{"compound": "tetragonal Mg2K3Cl7", "space_group": "I4/mmm, #139", "method": "HSE06", "calculated least direct gap [eV]": 6.58}
{"compound": "orthorhombic V2CaO6", "space_group": "Pbcn, #60", "method": "HSE06", "calculated least direct gap [eV]": 3.88}
{"compound": "rhombohedral ThPI", "space_group": "R-3m, #166", "method": "HSE06", "calculated least direct gap [eV]": 1.79}
{"compound": "monoclinic ordered AgAlSe1.5S0.5", "space_group": "C2, #5", "method": "r2SCANh", "calculated least direct gap [eV]": 2.60, "calculated band gap with spin-orbit coupling [eV]": 2.57, "density [g/cm³]": 4.73, "energy above competing phases [meV/atom]": 3}
{"compound": "orthorhombic CuBiS2", "space_group": "Pnma, #62", "method": "HSE06", "calculated least direct gap [eV]": 1.48, "lab value": "band gap 1.65 eV"}
{"compound": "orthorhombic Mn2K3H2F5", "space_group": "Immm, #71", "method": "HSE06", "calculated least direct gap [eV]": 5.06}
{"compound": "triclinic CuAg2PO4", "space_group": "P1, #1", "system": "non-spin-polarized", "method": "r²SCAN", "calculated least direct gap [eV]": 0.72}
{"compound": "orthorhombic ScPrO3", "space_group": "Pnma, #62", "method": "r²SCAN", "remark": "4f levels left out", "calculated least direct gap [eV]": 4.88, "lab value": "band gap 4.74 eV"}
{"compound": "monoclinic ordered AgGaTe0.5S1.5", "space_group": "C2, #5", "method": "HSE06", "calculated least direct gap [eV]": 1.92}
{"compound": "monoclinic ZrMgTb2O6", "space_group": "P21/c, #14", "method": "r2SCANh", "remark": "4f levels left out", "calculated least direct gap [eV]": 6.12}
{"compound": "K3Cu(CN)4", "space_group": "R3c", "method": "HSE06", "calculated least direct gap [eV]": 5.57}
{"compound": "trigonal WAlInO6", "space_group": "P321, #150", "method": "HSE06", "calculated least direct gap [eV]": 4.20}
{"compound": "monoclinic Sn3Br4F8", "space_group": "P21/c, #14", "method": "HSE06", "calculated least direct gap [eV]": 2.84, "calculated band gap with spin-orbit coupling [eV]": 2.74}
{"compound": "Th3As4", "space_group": "I-43d", "method": "LDA", "calculated least direct gap [eV]": 0.41, "lab value": "band gap 0.39 eV (experimental value quoted from Schoenes et al.)"}
{"compound": "orthorhombic TiLa2N3", "space_group": "Immm, #71", "method": "r²SCAN", "calculated least direct gap [eV]": 0.53}
{"compound": "tetragonal KSiTe2", "space_group": "I-42m, #121", "method": "r2SCAN+rVV10", "calculated least direct gap [eV]": 1.98}